DFT results

Crystal & Symmetry & Case & Method & Remark & Result & experiment \\
\hline
Sb$_4$Te$_3$ & R-3m, No. 166 & at 1.5 gigapascals & r²SCAN+D4 & - & electronic density of states near the Fermi level (within about 0.2 eV) 0.083 states/eV per atom & - \\
BaAl$_2$As$_2$ & R-3m, No. 166 & - & LDA & - & electronic density of states near the Fermi level (within about 0.2 eV) 0.101 states/eV per atom & - \\
CrGa$_2$Se$_4$ & P-3m1, No. 164 & - & TM & - & electronic density of states near the Fermi level (within about 0.2 eV) 0.451 states/eV per atom; DOS spin polarization near E$_F$ 64.66 %; maximum spin magnetic moment on a single atom 3.514 μ_B & - \\
Ca$_2$SiAl & Cmcm, No. 63 & - & HSE06 & - & electronic density of states near the Fermi level (within about 0.2 eV) 0.422 states/eV per atom & - \\
Ba$_2$WO$_4$ & I4/mmm, No. 139 & - & AM05 & - & electronic density of states near the Fermi level (within about 0.2 eV) 0.359 states/eV per atom & - \\
WMoTaC$_3$ & P-6, No. 174 & - & LDA & - & electronic density of states near the Fermi level (within about 0.2 eV) 0.397 states/eV per atom & - \\
MoCuAl$_4$ & I4/mmm, No. 139 & - & OFR2 & - & electronic density of states near the Fermi level (within about 0.2 eV) 0.157 states/eV per atom & - \\
ZnSn3 & I4/mmm & - & r2SCAN & doubtful & electronic density of states near the Fermi level (within about 0.2 eV) 0.453 states/eV per atom; avg. Fermi velocity v$_F$ 12.10 10⁵ m/s & - \\
Zr$_2$RuN$_3$ & P-3m1, No. 164 & using the Zr$_2$NbN$_3$ cell parameters & HSE06 & - & electronic density of states near the Fermi level (within about 0.2 eV) 0.238 states/eV per atom & - \\
InB$_3$N$_3$As & P3m1, No. 156 & - & r2SCAN & - & electronic density of states near the Fermi level (within about 0.2 eV) 0.154 states/eV per atom & - \\
Ti6RhTe2 & P-62m & - & SCAN & - & electronic density of states near the Fermi level (within about 0.2 eV) 0.780 states/eV per atom & - \\
Mo$_5$NbRh$_2$ & P-4m2, No. 115 & using the Ta$_5$NbRh$_2$ cell parameters & HSE06 & - & electronic density of states near the Fermi level (within about 0.2 eV) 0.991 states/eV per atom & - \\
La$_2$AgSn & Fm-3m, No. 225 & - & AM05 & - & electronic density of states near the Fermi level (within about 0.2 eV) 0.993 states/eV per atom; avg. Fermi velocity v$_F$ 2.213 10⁵ m/s & - \\
TiAs$_2$ & P6$_4$22, No. 181 & - & v2-sregTM & doubtful & electronic density of states near the Fermi level (within about 0.2 eV) 0.497 states/eV per atom & - \\
Ca$_2$ZnNi$_2$ & Immm, No. 71 & +0.8% isotropic strain within the (100) plane & MS2 & - & electronic density of states near the Fermi level (within about 0.2 eV) 0.497 states/eV per atom & - \\
TiAl & Pmma & - & LDA (VWN) & - & electronic density of states near the Fermi level (within about 0.2 eV) 1.036 states/eV per atom; avg. Fermi velocity v$_F$ 2.180 10⁵ m/s & - \\
CaNiGeSi2 & I4mm & - & HSE06 & - & electronic density of states near the Fermi level (within about 0.2 eV) 0.236 states/eV per atom & - \\
ordered Hf$_{1.5}$Ti$_{0.5}$CN & P4mm, No. 99 & - & HSE12s & - & electronic density of states near the Fermi level (within about 0.2 eV) 0.188 states/eV per atom & - \\
Ir3Rh & P4/mmm & - & PBEsol & - & electronic density of states near the Fermi level (within about 0.2 eV) 1.000 states/eV per atom; avg. Fermi velocity v$_F$ 5.640 10⁵ m/s; Drude ħω_p (rms average over x, y and z) 9.535 eV; Drude plasma frequency for light polarized in the basal plane 9.678 eV; bare c-axis plasma frequency ω$_p$,c 9.242 eV; ρ$_{0λ}$ averaged over transport directions 4.071 10⁻¹⁶ Ω m² & - \\
Ag & R-3m & - & r2SCAN & - & electronic density of states near the Fermi level (within about 0.2 eV) 0.270 states/eV per atom; Drude ħω_p (rms average over x, y and z) 9.177 eV; Drude plasma frequency for light polarized in the basal plane 9.154 eV; bare c-axis plasma frequency ω$_p$,c 9.223 eV; ρ$_{0λ}$ averaged over transport directions 8.595 10⁻¹⁶ Ω m²; bulk resistivity × MFP, basal plane 8.484 10⁻¹⁶ Ω m² & Ag (Fm-3m): plasma energy 9.01 eV (from infrared optical properties), plasma energy 9.1 eV (Drude model parameter), plasma energy 9.2 eV (Drude plasma energy) \\
RuNi & P3m1, No. 156 & - & PBEsol & - & electronic density of states near the Fermi level (within about 0.2 eV) 1.499 states/eV per atom; Drude ħω_p (rms average over x, y and z) 6.090 eV; Drude plasma frequency for light polarized in the basal plane 6.723 eV; bare c-axis plasma frequency ω$_p$,c 4.569 eV; ρ$_{0λ}$ averaged over transport directions 5.180 10⁻¹⁶ Ω m²; bulk resistivity × MFP, basal plane 4.308 10⁻¹⁶ Ω m² & - \\
AgCu$_2$Al & P4/mmm, No. 123 & - & MS-B86bl & - & electronic density of states near the Fermi level (within about 0.2 eV) 0.278 states/eV per atom; avg. Fermi velocity v$_F$ 10.87 10⁵ m/s & - \\
HfPdGe & P-6m2, No. 187 & - & SCAN & - & electronic density of states near the Fermi level (within about 0.2 eV) 0.334 states/eV per atom; avg. Fermi velocity v$_F$ 6.128 10⁵ m/s & - \\
In2SnPb & I-4m2 & +2% uniaxial strain along [010] & r²SCAN+rVV10 & - & electronic density of states near the Fermi level (within about 0.2 eV) 0.502 states/eV per atom; uniaxial stress (tension positive) 0.348 GPa & - \\